Calculated properties

formula; space group; experiment; theory; remark; maximum zone-center phonon frequency (no LO-TO splitting) [cm^-1]
dolomite (CaMgC2O6); -; highest zone-centre phonon 1441 cm⁻¹ (295 K, Raman); DFT-PBEsol; without LO-TO splitting; 1438
tetragonal Hg4AgAl3; P4/mmm, tetragonal; -; PET-MAD-S 1.6 (machine-learned potential); without LO-TO splitting; 198